Calculated properties

revPBE run on tetragonal LaSi2TaO8 in #119 (remark: doubtful) finished: m_e* = 2.38 m_0
r2SCAN run on SrPbTi2O6 in Imm2, +3% uniaxial strain along [001] finished: hole effective mass m_h* harmonically averaged over directions = 1.157 m_0, strain energy E_s = 4.815 meV atom⁻¹, uniaxial stress (tension positive) = 3.984 GPa
SCAN run on trigonal AuBiSe2 in #156 finished: average DOS within approximately ±0.2 eV of the Fermi level = 0.236 states/eV per atom, mean Fermi velocity ⟨v_F⟩ = 4.038 10⁵ m/s
r2SCAN run on rhombohedral In2GaAlO6 in #146 finished: m_e* = 0.25 m_0
PBEsol run on LaRh2InSn in I4mm finished: theoretical VBM–CBM gap = 0.0 eV
r2SCAN run on trigonal SnSi4C5 in #156 finished: theoretical VBM–CBM gap = 1.1 eV
EAM (force field) run on orthorhombic WAg in #65 (remark: doubtful: the cell is unstable against strain in DFT) finished: G_H = 64.29 GPa, VRH Young's modulus = 174.8 GPa, Poisson's ratio from the Hill-averaged bulk and shear moduli = 0.359, polycrystalline longitudinal sound velocity = 4.539 km/s, transverse elastic wave velocity in the polycrystal = 2.126 km/s, Debye temperature from elastic constants = 277.0 K
PBEsol run on anti-CdI2-type W2C, under biaxial strain of +0.8% in the (0001) plane (remark: without LO-TO splitting) finished: top zone-centre optical mode = 642 cm⁻¹
PBE run on tetragonal LaScAl2O6 in #123 finished: formation energy from the elements = -3.0 eV/atom
PET-OMat-S (machine-learned potential) run on tetragonal FePd3 in #123 (remark: not the ground state) finished: elastic stiffness c44 = 81.38 GPa, Poisson's ratio from the Hill-averaged bulk and shear moduli = 0.307, polycrystalline longitudinal sound velocity = 4.354 km/s, transverse elastic wave velocity in the polycrystal = 2.300 km/s, Debye temperature from elastic constants = 313.3 K
HSE06@PBE run on monoclinic TaNbO5 in #10 (remark: doubtful: the cells may differ in a second way, such as a distortion that only some of them made, so their differences needn't come from the stated change) finished: theoretical VBM–CBM gap = 3.7 eV
PBE run on tetragonal BaCo2Bi2O in #123 finished: formation energy from the elements = -0.3 eV/atom
PBE run on MoSe2, sheet, -3% biaxial strain in its plane finished: E_vac − E_VBM = 5.2 eV
PBEsol run on monoclinic CrTiCN in #8, P = 1.5 GPa finished: average volume per atom = 9 Å³ per atom
PBE+D3(BJ) run on hexagonal AlB2N3 in #187 finished: unit-cell edge length a = 2.696 Å, density = 2.380 g/cm^3, mean nearest-neighbor separation = 1.594 Å, shortest center-to-vertex distance in the N coordination polyhedron = 1.557 Å, largest N–ligand distance in the first coordination shell = 1.669 Å
PBE run on MgSn4SeTe4 in I4mm finished: average volume per atom = 31 Å³ per atom
PBEsol run on monoclinic GaAsS2Se2 in #6, in the GaVS2Se2 lattice finished: average DOS within approximately ±0.2 eV of the Fermi level = 0.485 states/eV per atom
PBE+U run on cubic Mg2Gd3Ni6 in #229 finished: formation energy from the elements = -0.3 eV/atom
PET-OMat-S (machine-learned potential) run on tetragonal NaSnSb in #129 (remark: without LO-TO splitting) finished: top zone-centre optical mode = 162 cm⁻¹
PBE run on BN, free-standing 2D crystal, uniaxial strain of -2.4% parallel to the shortest primitive vector finished: strain energy E_s = 14.18 meV atom⁻¹, uniaxial membrane stress (negative in compression) = -6.981 N/m
Tersoff (force field) run on zinc-blende BeO finished: average volume per atom = 7 Å³ per atom; vs experiment: BeO (P63mc): volume 6.90 Å³/atom (diffraction)
PBEsol run on orthorhombic CoFe in #65, under biaxial strain of -2% in the (001) plane finished: theoretical VBM–CBM gap = 0.0 eV; vs experiment: unstrained CoFe (phase not stated): band gap 0 eV (metallic, no gap)
PBEsol run on L11 CoPt in R-3m finished: average DOS within approximately ±0.2 eV of the Fermi level = 1.002 states/eV per atom, mean Fermi velocity ⟨v_F⟩ = 4.116 10⁵ m/s, degree of spin polarisation around E_F = -64.30 %, largest single-site spin moment (m_max) = 1.929 Bohr magnetons; vs experiment: CoPt (P4/mmm): ordered moment 1.7 μB (powder, for Co, neutron diffraction)
GFN1-xTB (tight binding) run on 3R-MoS2 (remark: doubtful: it relaxed to a cell whose proportions differ from the given one's by over 8%) finished: average volume per atom = 18 Å³ per atom; vs experiment: volume 17.61 Å³/atom (diffraction)
MACE-MPA-0 (machine-learned potential) run on hexagonal Li2MgPb in #194 finished: lowest optical phonon frequency at Γ (imaginary shown as negative) = -84.17 cm⁻¹
LDA run on monoclinic Pt2PdNiSi4 in #6 (remark: doubtful: it includes the strain energy of another functional's geometry) finished: formation energy from the elements = -0.6 eV/atom
r2SCAN run on orthorhombic Pb2ZrTiO6 in #25, P = 5 GPa finished: theoretical VBM–CBM gap = 2.7 eV
PBE+D3(BJ) run on hexagonal HfVS4 in #187, under biaxial strain of -0.8% in the (0001) plane finished: unit-cell edge length a = 3.314 Å, lattice parameter c = 11.79 Å, density = 5.295 g/cm^3, mean nearest-neighbor separation = 2.448 Å, shortest center-to-vertex distance in the V coordination polyhedron = 2.393 Å, largest V–ligand distance in the first coordination shell = 2.393 Å
PW91 run on L21 AlTaFe2 finished: theoretical lowest direct bandgap = 0.351 eV
PBEsol run on ilmenite-type ZnGeO3 in #148, P = 4.5 GPa finished: m_e* = 0.24 m_0
PET-OMAD-S (machine-learned potential) run on Zr2TlC MAX phase, under biaxial strain of -1.5% in the (11-20) plane finished: average volume per atom = 18 Å³ per atom
rVV10 run on monoclinic TiZnTe4 in #10 finished: formation energy from the elements = -0.3 eV/atom